Simulation summary

As measured, unstrained IrO2 (rutile, P42/mnm) has a highest zone-centre phonon of 752 cm⁻¹ (A1g, highest of Raman-active modes only, Raman scattering). vdW-DF-C09 predicts that rutile-type IrO2 (biaxially strained by +0.75% in the (001) plane) (remark: without LO-TO splitting) has a highest zone-center phonon frequency of 748 cm⁻¹.
PBE+D3(BJ) gives ZrTe2 in P-3m1 (-1% biaxial strain in the (0001) plane) (remark: without LO-TO splitting) a highest zone-center phonon frequency of 230 cm⁻¹.
As measured, unstrained CaFe2As2 (I4/mmm) has an ordered moment of 0.8 μB (for Fe). RPBE predicts that CaFe2As2 in I4/mmm (on the lattice of CaPd2As2) has a density of states within about 0.2 eV of the Fermi level of 0.889 states/eV per atom, a spin polarisation near the Fermi level of -31.06 % and a largest spin moment on one atom of 1.617 μB.
DFT-HSE06 gives LiGaSSe in P3m1 a computed band gap of 0.0 eV.
DFT-PBE gives a sheet of SnSe2 (+1.5% biaxial strain in its plane) an electron affinity of 5.3 eV.
PET-OMAD-S (machine-learned potential) predicts that TiW4Ru5 in #123 has a shear modulus (Hill average) of 114.2 GPa, a Young's modulus (Hill average) of 302.6 GPa, an elastic constant C11 of 503.0 GPa, an elastic constant C12 of 141.0 GPa, an elastic constant C13 of 219.9 GPa and an elastic constant C33 of 419.3 GPa.
DFT-PBE gives PdHf2 in #225 a density of states within about 0.2 eV of the Fermi level of 1.529 states/eV per atom and a mean Fermi velocity of 2.929 10⁵ m/s.
DFT (LDA) predicts that Mg2Zn3O5 in I-4m2 (-1.5% uniaxial strain along [001]) has a hole mass (harmonic mean over directions) of 0.839 m_e.
DFT-PBE gives Hf2Rh3Pt3B2 in #99 a volume of 15 Å³ per atom.
DFT-PBEsol gives HfVO4 in #119 a net magnetic moment of 0.2 μB per atom.
Measurements on Li2S (Fm-3m) find a volume of 15.62 Å³/atom (diffraction). CHGNet 0.3.0+D3(BJ) (machine-learned potential) gives antifluorite Li2S in #225 a volume of 14 Å³ per atom.
DFT-PBE predicts that HfZrN2 in P-6m2 (+1.6% uniaxial strain along [1-100]) (remark: doubtful) has a mean Fermi velocity of 4.676 10⁵ m/s.